Mo substituting for Ta in TaNbCo3Cu (Amm2) (1 in 6) was studied in r2SCAN+SOC, where its density of states N(E) averaged over approximately E_F ± 0.4 eV equals 1.236 states/eV per atom.
Within PBEsol+SOC, RbNdS2 (R-3m) is found to have a largest local magnetic moment (spin contribution) of 2.834 Bohr magnetons and a magnitude of the largest atomic orbital magnetic moment of 1.865 Bohr magnetons.
The neutral point defect Vac_Au (14-fold site) in SrAu10Zn2 (P-1) (26 atoms per supercell) was studied in HSE12s, where its density of states N(E) averaged over approximately E_F ± 0.4 eV equals 0.246 states/eV per atom.
BaZn2InSn (P4/nmm) was studied in PET-OMAD-S (machine-learned potential), where its stiffness matrix element C44 equals 7.17 GPa, its Voigt-Reuss-Hill Poisson ratio ν_VRH equals 0.356, its longitudinal wave velocity of the polycrystalline aggregate equals 3.124 km s⁻¹, its isotropic aggregate V_S equals 1.478 km s⁻¹ and its Debye temperature from elastic wave velocities equals 170.6 K.
Within DFT (r2SCAN), the neutral point defect Vac_Pt (7-fold site) in Ca3Pt7Zn2 (C2/m) (36 atoms per supercell) is found to have a density of states N(E) averaged over approximately E_F ± 0.4 eV of 0.455 states/eV per atom.
Within PET-OMat-S (machine-learned potential), the neutral point defect Ga_Cu (site 1 of 2) in ZrCu6Ga6 (C2/m) (26-atom host supercell, chemical potentials taken from the elemental phases) is found to have a formation energy E_f of 0.53 eV.
the SnS(100) surface (I4/m) (11.1 Å thick film) was studied in DFT (r2SCAN), where its surface formation energy equals 0.07 J/m².
An atomically thin sheet of TiCl2 (R3m) (1-layer slab) was studied in HSE06+D3(BJ), where its electron affinity χ equals 3.08 eV.
ordered ZnS0.4Se0.6 (Cm) was studied in AK13, where its calculated largest E_g near the Fermi energy equals 2.919 eV and its calculated energy gap between occupied and unoccupied states equals 2.919 eV. Experiment gives ZnS0.4Se0.6 (alloy, F-43m) a band gap of 2.83 eV (film, optical transmittance).
Within hybrid DFT (HSE06), the MgTl2Cl4(100) surface (C2/m) (11.6 Å thick film) is found to have an electron affinity χ of 2.68 eV.
The neutral point defect O_i in Ca2Cu3AlGe4 (P-4m2) (30 atoms per supercell) was studied in DFT (r2SCAN), where its maximum atomic displacement in the host lattice equals 0.341 angstrom.
the Y3Ru2In(110) surface (P4/mmm) (9.7 Å thick film) was studied in DFT (r2SCAN), where its surface formation energy equals 1.44 J/m².
Within DFT (r2SCAN), the Hf2NiCu3Al2(11-20) surface (P3m1) (4.1 Å thick film) is found to have an E_vac − E_F of 4.31 eV.
The (110) surface of WMoAl2 (P4mm) (6.8 Å film) was studied in r2SCAN+rVV10, where its density of states N(E) averaged over approximately E_F ± 0.2 eV equals 0.657 states/eV per atom.
A neutral Hf vacancy in HfTi3C2N2 (Pmmm) (32-atom cell, from the pure elements) was studied in PET-OMAD-S (machine-learned potential), where its formation energy E_f equals 6.82 eV.
The point defect Cl_Se in a sheet of Mg2SeI2 (1 in every 9 substituted) was studied in HISS (remark: doubtful), where its total spin moment m_s of the cell equals 1 Bohr magnetons.
Within r2SCAN+D3(BJ), an atomically thin sheet of GeP (R3m) (1-layer slab) is found to have an average nearest-neighbour interatomic distance of 2.334 angstrom, a distance between the outermost atomic planes of 4.562 angstrom and a lattice parameter along the a axis of 3.610 angstrom.
Ti3Mo2C5 (C2/m) was studied in r2SCAN+SOC, where its calculated energy band gap equals 0.00 eV.
Within DFT (r2SCAN), the CaBe2Ge2-type SrPd2Sb2(100) surface (11.6 Å thick film) is found to have a surface formation energy of 0.71 J/m².
The (010) surface of InGa4AsSb4 (Cm) (8.6 Å film) was studied in hybrid DFT (HSE06), where its average nearest-neighbour interatomic distance equals 2.589 angstrom, its height difference between the highest and lowest nuclei in the film equals 7.418 angstrom and its smallest interatomic separation equals 2.444 angstrom.
The neutral point defect Vac_S (site 1 of 6) in CdHgZn4S6 (P3m1) (36-atom host supercell, chemical potentials taken from the elemental phases) was studied in DFT (r2SCAN), where its formation energy E_f equals 0.99 eV.
Li4TeSeO8 (P2221) was studied in DFT-PBEsol, where its volume per atom equals 10.3 Å³/atom.
the Mn6Ge2P(10-10) surface (P-62m) (10.9 Å thick film) was studied in DFT-PBEsol, where its E_vac − E_F equals 4.63 eV.
The neutral point defect Vac_Mg in MgLaScIn (F-43m) (32 atoms per supercell) was studied in DFT-PBEsol, where its density of states N(E) averaged over approximately E_F ± 0.4 eV equals 0.855 states/eV per atom.
Within HISS+SOC, the ZnGaBi(110) surface (F-43m) (13.9 Å thick film) is found to have a calculated energy band gap of 0.00 eV.
Within vdW-DF-C09, the point defect N_O (5-fold site) in Sr2ScNbO6 (C2/m) (1 in every 24 substituted) is found to have a total spin moment m_s of the cell of 1 Bohr magnetons and a largest local magnetic moment (spin contribution) of 0.623 Bohr magnetons.
Within vdW-DF2, the BaO(10-10) surface (P63/mmc) (7.8 Å thick film) is found to have an electron affinity χ of 2.04 eV. In experiments on BaO (Fm-3m), the electron affinity is 0.57 eV (powder, quoted from Tsou and Hensley).
The (110) surface of CaZnTeO5 (C2/c) (10.1 Å film) was studied in hybrid DFT (HSE06), where its surface formation energy equals 0.72 J/m².
The neutral point defect Mo_Te in ordered W0.75Mo0.25S1.5Te0.5 (P-6m2) (36 atoms per supercell) was studied in r2SCANh (remark: doubtful), where its total spin moment m_s of the cell equals 0.500 Bohr magnetons and its largest local magnetic moment (spin contribution) equals 0.394 Bohr magnetons.
The point defect Sb_Ge in ordered Ge0.125Si0.875 (P-4m2) (1 in every 4 substituted) was studied in DFT (r2SCAN), where its substitution energy equals 1.05 eV.
the BaLaAu2Sn2(11-20) surface (P-3m1) (9.6 Å thick film) was studied in N12, where its calculated energy band gap equals 0.00 eV.
The neutral point defect In_Ti (13-fold site) in Ti9In3O2 (P-3m1) (28 atoms per supercell) was studied in DFT (r2SCAN), where its mean outward displacement of first-shell atoms from the defect site equals 0.470 angstrom and its maximum atomic displacement in the host lattice equals 0.470 angstrom.